DFT (PBE) run on GdMgPt2 (space group #194) finished: E_f = -1.0 eV per atom
r2SCAN meta-GGA run on BInY3 (space group #221) finished: E_f = -0.4 eV per atom
r2SCAN meta-GGA run on Cu2GaSe4Tl (space group #82) finished: E_f = -0.4 eV per atom
HSEsol run on ordered Cs0.75Rb0.25Br (space group #229) finished: E_f = -1.9 eV per atom
HSE06 hybrid DFT run on NaCl-type SeSn finished: E_f = -0.4 eV per atom; vs measured: SeSn (Pnma): formation enthalpy -86.4 kJ/mol, or -0.448 eV/atom
r²SCANh run on La4O9S3Ti3 (space group #129) finished: E_f = -3.3 eV per atom
r2SCAN meta-GGA run on Au2O3 (space group #43) finished: E_f = -0.1 eV per atom; vs measured: formation enthalpy -13 kJ/mol, or -0.027 eV per atom (by differential scanning calorimetry)
r²SCAN+rVV10 run on BaLa2N4O3W2 (space group #139) finished: E_f = -2.0 eV per atom
DFT (PBE) run on KMgNaTe2 (space group #57) finished: E_f = -1.0 eV per atom
r2SCAN meta-GGA run on Ge2LiNi4Zn (space group #166) finished: E_f = -0.3 eV per atom
r2SCAN meta-GGA run on GaLaPd2 (space group #63) finished: E_f = -0.8 eV per atom
DFT (PBE) run on Ge2Mn3Nb3Sb (space group #189) finished: E_f = -0.2 eV per atom
r2SCAN meta-GGA run on AlH6KLi2 (space group #139) finished: E_f = -0.2 eV per atom
r2SCAN meta-GGA run on Hg3K (space group #223) finished: E_f = -0.2 eV per atom; vs measured: Hg3K (phase not stated): formation enthalpy -20 kcal/mol (298 K)
r²SCAN+rVV10 run on (H3O)I·H2O (space group #26) finished: E_f = -0.8 eV per atom
r2SCAN meta-GGA run on B2FeMn (space group #26) finished: E_f = -0.4 eV per atom